DFT results

## Hg2Mn2SeTe3 (P3m1)
DFT-PBE results
remark: doubtful
average nearest-neighbour interatomic distance: 2.878 Å

## YTaO4 (P-4m2)
DFT (r2SCAN) results
atomic volume: 11.4 Å³/atom
expt.: YTaO4 (P2/c): volume = 12.25 Å³/atom (diffraction)

## Se4TaW (P-6m2), -1.5% uniaxial strain along [11-20]
PBE+D3(BJ) results
density of states N(E) averaged over approximately EF ± 0.2 eV: 0.416 states/eV per atom
strain energy Es: 2.556 meV/atom
applied uniaxial stress (σ > 0 for tension): -2.570 GPa

## MnIn2O4 (Fd-3m), -1.5% biaxial strain in the (001) plane
DFT-PBE results
atomic volume: 13.4 Å³/atom

## GeO2S2Sn (Cmmm), at 4 GPa
revPBE+D3(BJ) results
remark: doubtful
density of states N(E) averaged over approximately EF ± 0.2 eV: 0.127 states/eV per atom

## CoSi (cobalt monosilicide) (P6_3/mmc)
MACE-MPA-0 (machine-learned potential) results
total-energy difference E − E_Pmmn: 482.3 meV/atom

## Hf6O (P-31c), +2% biaxial strain in the (0001) plane, other dimensions held
DFT (r2SCAN) results
density of states N(E) averaged over approximately EF ± 0.4 eV: 0.528 states/eV per atom
average in-plane stress (tensile positive): 5.967 GPa

## GeHfO8Si2 (I-4m2)
DFT-PBEsol results
calculated smallest valence-to-conduction band gap at the same k-point: 1.613 eV

## SSeTi (P-3m1), on the lattice of HfSSe
rev-vdW-DF2 results
elastic tensor component C33: 10.28 GPa
elastic tensor component C44: 8.18 GPa
polycrystalline Poisson's ratio ν (Hill average): 0.081

## CaPbZr2O6 (Pmm2), at 2.5 GPa
DFT-PBE results
lattice parameter a: 4.081 Å
lattice parameter b: 8.202 Å
cell parameter along the c axis: 4.308 Å
ρ: 6.054 g/cc
average nearest-neighbour interatomic distance: 2.116 Å
mean distance between the calcium site and the 8 closest atoms: 2.654 Å

## TiO2 (titanium(IV) oxide) (P3_221), +1.5% biaxial strain in the (0001) plane, other dimensions held
PBEsol0 results
calculated Eg: 5.64 eV
expt.: unstrained TiO2 (phase not stated): band gap = 3.0 eV (bulk)

## CdMgO4Zn2 (P3m1), -2.25% biaxial strain in the (0001) plane
DFT-PBE results
calculated Eg: 0.42 eV

## AgPtRu2 (P3m1), +3% biaxial strain in the (0001) plane
PET-MAD-S 1.6 (machine-learned potential) results
strain energy Es: 36.92 meV/atom
average in-plane stress (tensile positive): 12.15 GPa

## Co5Fe6V (Cmmm), +4.5% shear strain between [100] and [010]
DFT-PBE results
remark: doubtful
average nearest-neighbour interatomic distance: 2.438 Å
shortest Co nearest-neighbour distance: 2.433 Å
maximum first-shell Co–neighbour separation r_max: 2.519 Å

## BaCaHf2O6 (Pmm2), at 4 GPa
DFT-PBEsol results
maximum first-shell Ba–neighbour separation r_max: 2.998 Å
ΔV/V: -2.308 %

## ZrSe2 (P-3m1), -4.5% uniaxial strain along [11-20]
CHGNet 0.3.0+D3(BJ) (machine-learned potential) results
atomic volume: 24.6 Å³/atom

## hcp hafnium metal, +1.5% biaxial strain in the (10-10) plane, other dimensions held
DFT-PBE results
remark: without LO-TO splitting
highest-frequency Γ mode without LO–TO splitting: 92 1/cm

## SiSn5 (P3m1)
DFT (r2SCAN) results
remark: doubtful
density of states N(E) averaged over approximately EF ± 0.2 eV: 0.042 states/eV per atom

## GeMoSi3V (Amm2), at 3 GPa
DFT-PBEsol results
atomic volume: 13.1 Å³/atom

## Cl4I2Li3Na3 (P2/m)
DFT-PBEsol results
direction-averaged hole mass mh (harmonic mean): 0.621 m₀

## spinel manganese thiochromite (Fd-3m), on the lattice of HgCr2S4
DFT-PBE results
remark: doubtful
magnetic moment: 1.57 μB per atom
expt.: unstrained MnCr2S4 (spinel, Fd-3m): saturation moment per atom = 0.171 μB (canted Yafet-Kittel spin structure)

## Cu2Pb (I4/mmm)
r2SCAN+D3(BJ) results
remark: doubtful: it includes the strain energy of another functional's geometry
ΔHf: 0.32 eV/atom

## CSi3 (Pmma)
DFT-PBE results
ρ: 2.534 g/cc
average nearest-neighbour interatomic distance: 2.118 Å
lattice parameter a: 3.698 Å
lattice parameter b: 3.351 Å
cell parameter along the c axis: 10.18 Å
mean distance between the carbon site and the 4 closest atoms: 1.997 Å

## wurtzite gallium mononitride (P6_3mc), +1% uniaxial strain along [1-100]
DFT-PBEsol results
lowest ω_opt(Γ) (< 0 if imaginary): 137.7 1/cm